Simulation summary

Al3Ba2Ge3H3Sr (#146)
functional: PET-OMAD-S (machine-learned potential)
volume: 20 Å³ per atom

anatase titania (#141), under 1.5 GPa
functional: GGA-PBEsol
lowest optical phonon at the zone centre (negative if imaginary): 144.2 cm⁻¹
mean lattice thermal conductivity at 300 K: 9.964 W/(m K)
lattice thermal conductivity across the c axis at 300 K: 11.96 W/(m K)
lattice thermal conductivity along the c axis at 300 K: 5.965 W/(m K)
mean lattice thermal conductivity at 300 K with a single isotope of each element: 9.996 W/(m K)
experiment: TiO2 (I41/amd): thermal conductivity 13.9 W/(m K) (film, 345 nm, in the basal plane, 295 K, beam-offset time-domain thermoreflectance), thermal conductivity 4.3 W/(m K) (film, 345 nm, along c, 295 K, time-domain thermoreflectance); TiO2 (anatase, I41/amd): thermal conductivity 5.7 W/(m K) (300 nm polycrystalline sputtered film, through-thickness, electrical conductivity below 3 S/m, pulsed light heating thermoreflectance)

zinc-blende beryllium sulphide, under 6 GPa
functional: GW (G0W0@PBE)
theoretical band gap: 4.3 eV
experiment: BeS (F-43m) at ambient pressure: band gap 5.5 eV

Al2Si2Sr (#164)
functional: GGA-PBE
volume: 23 Å³ per atom

scheelite-type barium tungstate
functional: GGA-PBEsol
formation energy: -2.7 eV per atom
experiment: formation enthalpy -407 kcal/mol (298 K)

zinc-blende ZnS (#216), +1.5% uniaxial strain parallel to [111]
functional: GGA-PBEsol
shear modulus (Hill average): 34.58 GPa
Young's modulus (Hill average): 90.15 GPa
energy relative to the unstrained cell: 1.202 meV/atom
Poisson's ratio (Hill average): 0.304
longitudinal speed of sound in a polycrystal: 5.413 km/s
experiment: ZnS (F-43m): Young's modulus 74 GPa (polycrystal, CVD, treated at high temperature and pressure); unstrained ZnS (F-43m): Poisson's ratio 0.318 (isotropic average of measured elastic constants); unstrained ZnS (cubic, F-43m): shear modulus 33 GPa (293 K, polycrystal average from single-crystal data); unstrained ZnS (β, F-43m): longitudinal speed of sound 5.51 km/s

PdSnTi (#216), lattice fixed to that of HfPdSn
functional: GLLB-SC
electron effective mass: 0.79 electron masses

C2HfSi (#160), +1% uniaxial strain parallel to [0001]
functional: r²SCAN
remark: doubtful
hole mass (harmonic mean over directions): 1.112 m_e

C2MoTi (#164)
functional: r²SCAN
resistivity from phonons at 300 K (in the basal plane): 62.72 μΩ cm
resistivity from phonons at 300 K (along c): 89.02 μΩ cm
electron-phonon coupling constant λ: 0.913
electrons' mean free path at 300 K: 2.572 nm

Ca3NSb (#221), uniaxially strained by +1.6% along [001], zero transverse strain
functional: DFT-LDA
energy relative to the unstrained cell: 2.292 meV/atom
uniaxial stress, positive in tension: 2.228 GPa

B1 potassium fluoride
functional: PBE+D3(BJ)
volume: 19 Å³ per atom
experiment: volume 19.11 Å³/atom (diffraction)

delafossite LaCuO2 (R-3m)
functional: GGA-PBE
volume: 19 Å³ per atom
experiment: volume 18.10 Å³/atom (diffraction)